* monoclinic Li5O4Ru (space group C2/m): HSE06 hybrid DFT computed Eg 2.73 eV
* CaMgZn2Al (space group I-4m2), (100) surface, 10.5 Å film: MVS computed Eg 0.00 eV
* orthorhombic BiInSe3 (space group Pnma), (001) surface, t_film = 13.5 Å: HSE03+SOC computed Eg 1.42 eV [measured: BiInSe3 (alloy, R-3m): band gap = 0.85 eV (film, optical)]
* NiAs-type niobium monosulfide (space group P63/mmc), (10-10) surface, t_film = 14.1 Å: HSE12s computed Eg 0.00 eV
* tetragonal Fe2MnNi2Pt (space group P4mm), (110) surface, t_film = 3.7 Å: PBEsol+DMFT (remark: not the ground state) computed Eg 0.00 eV
* TaNb2Ru3GeSi2 (space group Amm2): r2SCAN meta-GGA computed Eg 0.00 eV
* Al5Cu4Rh, (110)-cut slab, roughly 9 Å in thickness, corresponding to a {310} face of the cubic parent: r2SCAN meta-GGA computed Eg 0.00 eV
* orthorhombic AgGaO4Zn2 (space group I222): HSE06 hybrid DFT computed Eg 1.64 eV